Calculated properties

BrCs3I2 in Cmmm, no. 65; MACE-MPA-0 (machine-learned potential); polycrystalline shear modulus in the Voigt-Reuss-Hill approximation 5.72 GPa; Hill Young's modulus E_H 14.49 GPa
TiP2S6 in Fdd2, neutral Ti interstitial, 36-atom cell, from the pure elements; DFT (PBEsol); ΔE_f -0.6 eV
zinc gallate spinel; SevenNet-0 (machine-learned potential); atomic volume 11 Å³ per atom
Al3NO3 in R-3m, no. 166, carbon at the nitrogen position (CN), 1 out of 4; r2SCAN meta-GGA; cell spin magnetic moment 1 Bohr magnetons; max. atomic spin moment m_s 0.388 Bohr magnetons
Ag2Mg in Immm, no. 71; PET-OMAD-S (machine-learned potential); bulk modulus K 82 GPa
cubic scandium nitride, neutral missing scandium atom (VSc), scandium-rich, 32 atoms/cell; AM05 (remark: doubtful: it includes the strain energy of another functional's geometry); ΔE_f 9.7 eV
H4MgMnO4, freestanding sheet; DFT (PBEsol) (remark: not the ground state); thickness between the outermost atoms 4.040 angstrom; a-axis lattice constant 3.211 angstrom; cell length b 5.584 angstrom; average distance between Mg and its 6 nearest neighbours 2.098 angstrom; average distance between Mn and its 6 nearest neighbours 2.163 angstrom
GeHf3N8Sn4 in Pm, no. 6; DFT-LDA; ρ_calc 8.014 g/cc; avg. NN distance r_NN 2.015 angstrom; a-axis lattice constant 5.340 angstrom; cell length b 5.838 angstrom; c 7.943 angstrom; lattice angle β of the conventional cell 90.53 deg
Lu2S3 in R-3c, (0001) surface, 12.0 Å film; DFT (PBEsol); CBM depth below vacuum 5.0 eV
As2K2S6Sn in P-3, no. 147; r2SCAN meta-GGA; calculated band-gap energy 1.7 eV [experiment: band gap 1.89 eV (powder, diffuse reflectance)]
ordered Sn0.5Ge0.5Se in Pmc2_1, no. 26, freestanding sheet, layer number N = 1; optB88-vdW; calculated band-gap energy 1.1 eV
MnSe in R-3m; DFT (PBEsol); max. atomic spin moment m_s 4.080 Bohr magnetons
ordered Ga0.5Al0.5P(110) surface in I-42d, no. 122, film thickness 3.9 Å; HSE06@PBE; ionisation energy 6.3 eV
Mo2Se5Te3W2, freestanding sheet; DFT (PBE) (remark: doubtful: it includes the strain energy of another functional's geometry); ΔE_mix vs. isostructural 2D WMoTe4 and 2D WMoSe4 -26.35 meV per atom
Al2GaSb3(11-20) surface in P3m1, no. 156, film thickness 4.4 Å; DFT-LDA (remark: doubtful: it includes the strain energy of another functional's geometry); specific surface energy 0.6 J/m²
CaHfRb2Se4(010) surface in C2/m, no. 12, film thickness 6.1 Å; DFT-LDA; WF 3.8 eV